Simulation summary

WGeSi (Cm) by GGA-PBEsol → density of states within about 0.4 eV of the Fermi level 0.198 states/eV per atom
MgSrO4 (I422) by GGA-PBE → calculated smallest direct gap 2.687 eV
wurtzite MgO (P63mc), on the lattice of ZnO by DFT-LDA → hole mass (harmonic mean over directions) 0.966 m_e, shear modulus (Hill average) 50.75 GPa, Young's modulus (Hill average) 135.5 GPa, elastic constant C11 213.3 GPa, elastic constant C12 114.7 GPa [experimental value: unstrained MgO (Fm-3m): shear modulus 131 GPa, Young's modulus 310 GPa (ceramic, 298 K)]
Cd3HgZn2S6 (cadmium mercury zinc sulfide) (Cm), [100] axis strained uniaxially by -1.2% by Stillinger-Weber (force field) → volume 23 Å³ per atom
EuCr4Al8 (I4/mmm) by PBE+U → volume 16 Å³ per atom
AlBN2 (P-6m2) by GW (G0W0@PBE) → calculated band gap 4.2 eV
TaNbC2 (tantalum niobium carbide) (P-6), +2.4% equibiaxial strain in (0001) by PET-OMat-S (machine-learned potential) → energy relative to the unstrained cell 21.95 meV/atom, mean in-plane stress, positive in tension 11.61 GPa
Ge2ZrTiO6 (Pmm2), pressurized to 12 GPa by r²SCAN → calculated smallest direct gap 2.361 eV
VWC2 (P-6m2) by PET-MAD-S 1.6 (machine-learned potential) → volume 11 Å³ per atom
GaAl7As4Sb4 (Cm) by GGA-PBEsol → shortest distance from As to its first shell of neighbours 2.459 Å, longest distance from As to its first shell of neighbours 2.505 Å
AlBP2 (P3m1), +2% biaxial strain in the (0001) plane by DFT-LDA → mean electron mass 0.41 electron masses
AgFeP (P-62m) by GGA-PBE → density 7.191 g/cm³, mean distance to the nearest neighbour 2.472 Å, lattice constant a 6.691 Å, lattice constant c 3.479 Å, mean distance from the Ag site to its 4 nearest neighbours 2.493 Å
TiTaC2 (titanium tantalum carbide) (P6_3mc) by GGA-PBEsol → volume 12 Å³ per atom
Li4SbTaO6 (C2) by MACE-MPA-0 (machine-learned potential) → lowest optical phonon at the zone centre (negative if imaginary) -113.7 cm⁻¹
GaAlN2 (gallium aluminum nitride) (C2/m), cell parameters taken from ScAlN2 by r²SCAN → static permittivity 118
InTeI (P2_1/c) by PBE+D3(BJ) → volume 35 Å³ per atom [experimental value: volume 38.96 Å³/atom (diffraction)]
intermetallic NiFe (R-3m) by GGA-PBE → net moment 1.6 μB per atom [experimental value: Fe0.5Ni0.5 (alloy, Fm-3m): saturation moment per atom 1.56 μB (single crystal, 300 K, disordered, volume magnetization)]
hcp cobalt by AM05 → net moment 1.6 μB per atom [experimental value: saturation moment per atom 1.715 μB (single crystal, Magnetic balance from -183 degC up)]
Zr3CN (R3c) by GGA-PBEsol → lattice constant a 5.656 Å, lattice constant c 15.80 Å, density 6.820 g/cm³, mean distance to the nearest neighbour 2.264 Å, shortest distance from Zr to its first shell of neighbours 2.259 Å, longest distance from Zr to its first shell of neighbours 2.314 Å
CaPb2Ti3O9 (calcium lead titanium oxide) (P4mm) by HSE → calculated band gap 3.0 eV
Sn2SSe (P4/mmm), -1.6% uniaxial strain along [100] by GGA-PBE (remark: without LO-TO splitting) → top optical phonon 91 cm⁻¹
SnSiO4 (C2) by PBEsol+D3 → volume 16 Å³ per atom
Ti4Al2CP (P-3m1) by MACE-MPA-0 (machine-learned potential) → energy of formation -0.7 eV per atom
NbWCo4 (F-43m) by GGA-PBE (remark: doubtful: it includes the strain energy of another functional's geometry) → energy of formation 0.0 eV per atom